DFT results

Crystal & Symmetry & Case & Method & Remark & Calculated band gap E_g [eV] & experimental value \\
\hline
SrMgZnGa₂ & I-4m2 & +0.75% biaxial strain parallel to (110) & mBEEF & - & 0.00 & - \\
Ca₆SnS₈ & Fm-3m & - & DFT (PBEsol) & - & 1.10 & - \\
Rh2NiAl3 & P4/mmm & - & HSEsol & - & 0.00 & - \\
Mg2CdZnSe2S2 & C2 & - & DSH & - & 3.69 & - \\
monoclinic BaCO₃ & - & P = 8 GPa & PBEsol+D3(BJ) & - & 4.63 & - \\
CdMn₄Se₄Te & Cm & - & HISS & not the ground state & 1.78 & - \\
Sr₂HfS₄ & I4/mmm & cell parameters taken from Ba₂HfS₄ & HSE06 hybrid DFT & - & 1.31 & - \\
ZnY4Se7 & Cm & - & revPBE0 & - & 2.08 & - \\
SnGeO₄ & I4₁md & - & optB88-vdW & - & 0.82 & - \\
33R-SiC & R3m & - & PBEsol+D3(BJ) & - & 1.87 & band gap 3.0 eV (33R) \\
LaNi2P2 & I4/mmm & at 5 GPa & r2SCAN meta-GGA & - & 0.00 & LaNi2P2 (I4/mmm) at ambient pressure: band gap 0 eV (metallic, no gap) \\
Ga2GeSe & I-42d & on the lattice of Ga2GeS & BEEF-vdW & - & 0.41 & - \\
HgHfPd & P4/nmm & cell parameters taken from MgHfPd & r2SCAN+SOC & - & 0.00 & - \\
TiAg2Au & Fmmm & - & HSE03 & - & 0.00 & - \\
Cs3RbSe2 & P-4m2 & - & RS-DDH+SOC & - & 3.51 & - \\
Zn2PtAg & Pmmm & - & LDA (VWN) & - & 0.00 & - \\